First-principles data

F$_{6}$MgZr (space group P4/mmm) (+1.6% (001) biaxial strain) was studied in r2SCAN+SOC, where its V/N equals 17.2 Å³ per atom. O$_{3}$Os (space group P6/mmm) was studied in HISS, where its V/N equals 9.9 Å³ per atom. Within PBEsol, CFeY$_{2}$ (space group Immm) (+1% (001) biaxial strain) is found to have a V/N of 20.2 Å³ per atom. CCoIrMgRu (space group Pmmm) was studied in LDA, where its V/N equals 12.0 Å³ per atom. Co$_{2}$NpSi$_{2}$ (space group I4/mmm) was studied in HSE06 (remark: not the ground state), where its V/N equals 14.5 Å³ per atom. CsPH (space group P1) was studied in SCAN, where its V/N equals 32.3 Å³ per atom. Within MACE-MPA-0 (machine-learned potential), MnP-type TeZr (space group Pnma) is found to have a V/N of 24.5 Å³ per atom. In experiments on TeZr (Pnma), the volume is 24.20 Å³/atom (293 K, diffraction). B$_{2}$FeIrSc (space group I$\bar{4}$m2) was studied in HSE06, where its V/N equals 11.5 Å³ per atom.